Q: What does LDA give for AgTl2AsTe2 [I-4m2] (remark: doubtful: it includes the strain energy of another functional's geometry)?
A: The enthalpy of formation is 0.03 eV per atom.

Q: What does PBEsol give for ZrPdIn5 [P4/mmm]?
A: The enthalpy of formation is -0.30 eV per atom.

Q: What does PBEsol give for La2YScO6 [P-6m2]?
A: The enthalpy of formation is -3.26 eV per atom.

Task: estimate the MACE-MPA-0 (machine-learned potential) result for CdGaAsTe [R3m].
Answer: enthalpy of formation -0.31 eV per atom

Q: What does rVV10 give for KHgInBr6 [P312] (remark: doubtful: it includes the strain energy of another functional's geometry)?
A: The enthalpy of formation is -1.13 eV per atom.

Q: What does r2SCAN+SOC give for CdHg3SeTe3 [R3m] (remark: doubtful: it includes the strain energy of another functional's geometry)?
A: The enthalpy of formation is -0.32 eV per atom.

Q: What does MS1 give for BaSrAg4Ge2Si2 [Amm2] (remark: doubtful: it includes the strain energy of another functional's geometry)?
A: The enthalpy of formation is -0.30 eV per atom.

Q: What does PBEsol give for Sn5C4Ge [I-4]?
A: The enthalpy of formation is 0.72 eV per atom.

Q: What does PBEsol give for CdHgZn2Te4 [P3m1]?
A: The enthalpy of formation is -0.31 eV per atom.

Task: estimate the SCAN result for La2Ni2I [P-6m2].
Answer: enthalpy of formation -0.85 eV per atom

Task: estimate the HSE06 result for Hf2MoSi6 [C222] (remark: doubtful: it includes the strain energy of another functional's geometry).
Answer: enthalpy of formation -0.49 eV per atom

Task: estimate the r2SCAN result for CdIr2Sn2 [P-3m1].
Answer: enthalpy of formation -0.15 eV per atom

Task: estimate the LDA result for PCl3 [P-1] (remark: doubtful: it includes the strain energy of another functional's geometry).
Answer: enthalpy of formation -0.84 eV per atom

Task: estimate the HSE06 result for Ag2Ga5Al [I4/mmm] (remark: doubtful: it includes the strain energy of another functional's geometry).
Answer: enthalpy of formation 0.08 eV per atom

Q: What does SevenNet-l3i5 (machine-learned potential) give for Fe2Co [P-3m1]?
A: The enthalpy of formation is -0.09 eV per atom.

Task: estimate the LDA result for NbMnIrNi [Pmmm] (remark: doubtful: it includes the strain energy of another functional's geometry).
Answer: enthalpy of formation -0.25 eV per atom

Task: estimate the r2SCAN+D3(BJ) result for SrMgZnGa2 [I-4m2] (remark: doubtful: it includes the strain energy of another functional's geometry).
Answer: enthalpy of formation -0.39 eV per atom

Task: estimate the r2SCAN result for TiNi4Pt [F-43m].
Answer: enthalpy of formation -0.39 eV per atom

Q: What does r2SCAN give for ScIrCoGa [F-43m]?
A: The enthalpy of formation is -0.63 eV per atom.

Q: What does PBEsol give for TiNb5C3 [P31m]?
A: The enthalpy of formation is -0.58 eV per atom.

Task: estimate the r2SCAN result for In4AlGaP2Sb4 [P1].
Answer: enthalpy of formation -0.29 eV per atom

Task: estimate the r2SCAN+D3(BJ) result for Li2LaScTe4 [P2/m] (remark: doubtful: it includes the strain energy of another functional's geometry).
Answer: enthalpy of formation -1.47 eV per atom

Task: estimate the PBEsol result for Mn2FeSn [F-43m] (remark: doubtful).
Answer: enthalpy of formation 0.08 eV per atom

Experimentally, Ti2Ga (P63/mmc) has a formation enthalpy of -117 kJ/mol (give or take 0.015, by high-temperature direct synthesis calorimetry).
Task: estimate the HSE06 result for Ti2Ga [Immm] (remark: doubtful: it includes the strain energy of another functional's geometry).
Answer: enthalpy of formation -0.40 eV per atom